Calculated properties

r2SCAN+D3(BJ) predicts that ReTe2 (space group Pnma, no. 62) has a lattice parameter a of 5.995 angstrom, a length of lattice vector b of 3.852 angstrom, a lattice parameter c of 13.12 angstrom, a volumetric mass density of 9.681 g cm⁻³ and a ⟨d_NN⟩ of 2.670 angstrom. In experiments on ReTe2 (orthorhombic, Pbca), the density is 9.712 g/cm³ (calculated from lattice constants).
LDA gives Co8Nb3Ta (space group P-4m2, no. 115) ((001) biaxial strain, ε = -3%) a lattice parameter a of 4.519 angstrom, a lattice parameter c of 6.796 angstrom, a volumetric mass density of 11.14 g cm⁻³, a ⟨d_NN⟩ of 2.391 angstrom, a shortest Ta–neighbor distance in the first coordination shell of 2.663 angstrom and a d_max from Ta to its first coordination shell of 2.833 angstrom.
r²SCAN gives Ga2BP3 (space group Imm2) (at 10 GPa) a lattice parameter a of 3.500 angstrom, a length of lattice vector b of 10.62 angstrom, a lattice parameter c of 5.085 angstrom, a volumetric mass density of 4.274 g cm⁻³, a ⟨d_NN⟩ of 2.061 angstrom and a shortest B–neighbor distance in the first coordination shell of 1.934 angstrom.
PBE gives Pd7Pt7Li2 (space group Cm, no. 8) a lattice parameter a of 9.596 angstrom, a length of lattice vector b of 5.523 angstrom, a lattice parameter c of 9.588 angstrom, a volumetric mass density of 14.70 g cm⁻³, a ⟨d_NN⟩ of 2.753 angstrom and a conventional-cell β of 109.2 degrees.
r²SCAN gives Pd2LaAs2 (space group I4/mmm, no. 139) ((001) biaxial strain, ε = +3%) a lattice parameter a of 4.459 angstrom, a lattice parameter c of 10.09 angstrom, a volumetric mass density of 8.303 g cm⁻³, a ⟨d_NN⟩ of 2.701 angstrom, a shortest As–neighbor distance in the first coordination shell of 2.503 angstrom and a d_max from As to its first coordination shell of 2.566 angstrom.
PBEsol gives ZnGdPO (space group R-3m, no. 166) (uniaxial strain ε = +0.5% along [1-100]) a lattice parameter a of 3.894 angstrom, a lattice parameter c of 30.15 angstrom, a volumetric mass density of 6.808 g cm⁻³, a ⟨d_NN⟩ of 2.320 angstrom, a shortest P–neighbor distance in the first coordination shell of 2.364 angstrom and a d_max from P to its first coordination shell of 2.519 angstrom. In experiments on unstrained ZnGdPO (R-3m), a = 3.918, c = 30.531 Å (single crystal, 300 K, single-crystal X-ray diffraction).
r²SCAN predicts that Ga4C (space group R-3m, no. 166) ((0001) biaxial strain, ε = -1%) has a lattice parameter a of 7.430 angstrom, a lattice parameter c of 17.22 angstrom, a volumetric mass density of 5.280 g cm⁻³, a ⟨d_NN⟩ of 2.042 angstrom, a shortest Ga–neighbor distance in the first coordination shell of 2.088 angstrom and a d_max from Ga to its first coordination shell of 2.642 angstrom.
PBEsol gives Zn6S2Se3Te (space group Cm, no. 8) (uniaxial strain ε = -3.6% along [010]) a lattice parameter a of 13.21 angstrom, a length of lattice vector b of 3.835 angstrom, a lattice parameter c of 11.44 angstrom, a volumetric mass density of 5.213 g cm⁻³, a ⟨d_NN⟩ of 2.380 angstrom and a shortest S–neighbor distance in the first coordination shell of 2.316 angstrom.